Calculated properties

Calculations on HfTe (space group I4₁md, no. 109) with Hartree-Fock yield a volume per atom of 25.2 A^3/atom.
Calculations on LiGaS2 (space group I-42d) with rev-vdW-DF2 yield a C13 of 39.77 GPa, a C33 of 63.91 GPa, a C44 of 33.74 GPa, a Poisson's ratio ν_H in the Hill approximation of 0.294, a longitudinal wave speed c_L in a polycrystal of 5.052 km s⁻¹ and a transverse wave speed c_T in a polycrystalline solid of 2.728 km s⁻¹.
With HSE, we obtain for LiCuGa₂Se₄ (space group I4̄2m, no. 121) a computed E_g of 1.60 eV.
With HISS, we obtain for ordered Si₀.₅Ge₀.₂₅Sn₀.₂₅ (space group Pmm2, no. 25) (remark: doubtful) a computed lowest direct band-gap energy E_dir of 0.391 eV.
Calculations on Fe₈Co₂SnGe (space group I4/mmm, no. 139) with GGA-PBEsol yield a mean density of states in a window of roughly ±0.4 eV centred on E_F of 0.867 states/eV per atom, a spin polarization around the Fermi energy of -6.72 %, a G_VRH of 79.23 GPa, a VRH-averaged elastic modulus E of 210.0 GPa, a C11 of 318.4 GPa and a C12 of 95.32 GPa.
In the lab, GeO2 (rutile, P42/mnm) shows a band gap of 4.68 eV (10 K, optical absorption). With evGW0@r2SCAN, we obtain for GeO₂ (space group I4₁/amd, no. 141) a computed E_g of 5.37 eV.
With r2SCAN+D3(BJ), we obtain for As₃AlN₄ (space group R3m, no. 160) a ΔH_f of 0.17 eV atom⁻¹.
With LDA (VWN), we obtain for CaCuAl (space group I4/mmm, no. 139) (remark: doubtful: it includes the strain energy of another functional's geometry) a total energy with respect to the P6̄2m structure of 17.78 meV atom⁻¹.